formula, space group, system, experiment, theory, net spin moment [μB/atom]
Sr2ZrRuO6, #87, using the Sr2HfZrO6 cell parameters, -, PBEsol, 0.20
half-Heusler MnPdSb, #216, -, net moment 1.32 μB/atom, r²SCAN, 1.41
Pd2FeCo, #25, using the Mn2FeCo cell parameters, -, LAK, 1.33
ZrReCo, Amm2, -, -, PBE, 0.00
alpha-Sr2VO4, #139, -, -, vdW-DF-cx, 0.12
cobalt(II) oxide, #194, using the FeO cell parameters, -, PBEsol, 0.00
Ba3NiAgHg9, #25, -, -, PBE, 0.00
manganese nickel nitride, #123, "uniaxial ε_[110] = +1%, ε⊥ = 0", -, PBEsol, 0.92